DFT results

When unstrained AlAs (F-43m) is measured, the volume is 22.67 Å³/atom (diffraction). Within r²SCAN, zinc blende AlAs (+1.5% biaxial strain in the (110) plane) is found to have a V/N of 23.4 A^3/atom.
B2GeMgN4 (space group I-42m) was studied in PBEsol+D3(BJ)-ATM, where its V/N equals 8.3 A^3/atom.
Within HISS, IrLaSr2Y (space group P4/mmm) is found to have a V/N of 39.2 A^3/atom.
AgAlCuPt (space group F-43m) was studied in WC, where its V/N equals 14.5 A^3/atom.
Ag2HgSe2SnTe2 (space group Fmm2) was studied in PET-OMAD-S (machine-learned potential), where its V/N equals 30.1 A^3/atom.
NiSb2Zn (space group P-3m1) was studied in SevenNet-0 (machine-learned potential), where its V/N equals 20.0 A^3/atom.
Within HSE, Cu2Ni (space group Cmcm) is found to have a V/N of 11.4 A^3/atom.
Within PET-OMAD-S (machine-learned potential), AsN6PZn4 (space group Cm) is found to have a V/N of 11.0 A^3/atom.
Within HSE, La2O5Te2Zr2 (space group I4/mmm) (at 12 GPa) is found to have a V/N of 18.3 A^3/atom.
In the lab, TaSe2 (P63/mmc) shows a volume of 21.75 Å³/atom (diffraction). Within rev-vdW-DF2, 1T-TaSe2 (space group P-3m1) is found to have a V/N of 22.3 A^3/atom.
W3Mo (space group Immm) was studied in GGA-PBEsol, where its V/N equals 15.6 A^3/atom.
Within GGA-PBEsol, Al2As3In2N (space group Amm2) is found to have a V/N of 21.6 A^3/atom.
Al2CsRbS4 (space group C2) was studied in optB88-vdW, where its V/N equals 29.0 A^3/atom.
S2V (space group R3m) (-1.2% uniaxial strain along [1-100]) was studied in r2SCAN+D3(BJ), where its V/N equals 17.2 A^3/atom.
Within GGA-PBEsol, AsAu2Ca2P (space group P3m1) is found to have a V/N of 21.0 A^3/atom.
chalcopyrite BCuS2 (+1% biaxial strain in the (110) plane) was studied in MS-PBEl, where its V/N equals 14.3 A^3/atom.
Within vdW-DF2, AsBa2LuO6 (space group Fm-3m) is found to have a V/N of 14.7 A^3/atom.
CdSe4TeZn4 (space group Imm2) (at 1 GPa) was studied in MACE-MPA-0+D3(BJ) (machine-learned potential), where its V/N equals 24.6 A^3/atom.
Ga3GeMg6Si2 (space group C2) (-0.8% biaxial strain in the (001) plane) was studied in BEEF-vdW, where its V/N equals 19.6 A^3/atom.
cubic perovskite FeO3Sr was studied in r²SCAN, where its V/N equals 11.2 A^3/atom.
CaMnO8Te2 (space group C2/m) was studied in HSE, where its V/N equals 14.1 A^3/atom.
HfMo2S8W (space group P-6m2) was studied in rev-vdW-DF2, where its V/N equals 18.9 A^3/atom.
Within DFT-LDA, CaMgIn (space group P4/nmm) is found to have a V/N of 26.2 A^3/atom.
Experiment gives AlSiY (Cmcm) a volume of 19.57 Å³/atom (diffraction). AlSiY (space group I4_1md) was studied in r2SCAN+SOC, where its V/N equals 20.3 A^3/atom.
AlBGa3Sb5 (space group Imm2) was studied in PET-OMAD-S (machine-learned potential), where its V/N equals 26.2 A^3/atom.
Ca2Sn2SbP (space group P4mm) was studied in optB88-vdW, where its V/N equals 29.7 A^3/atom.
Within r²SCAN, Au2BIn2 (space group Immm) is found to have a V/N of 19.4 A^3/atom.
Al3Pd (space group P2_1/m) was studied in r²SCAN, where its V/N equals 15.4 A^3/atom.
In experiments on Nb3Sb (Pm-3n) at ambient pressure, the volume is 18.19 Å³/atom (diffraction). A15 Nb3Sb (at 2 GPa) was studied in PET-OMAD-S (machine-learned potential), where its V/N equals 17.8 A^3/atom.
B2CoLaNi (space group I-4m2) was studied in r²SCAN, where its V/N equals 13.2 A^3/atom.
Ba4SbTe2I (space group I4/mmm) was studied in PET-OMAD-S (machine-learned potential), where its V/N equals 42.6 A^3/atom.
Within rVV10, PtS3TeZr (space group P3m1) (-1% biaxial strain in the (0001) plane) is found to have a V/N of 23.2 A^3/atom.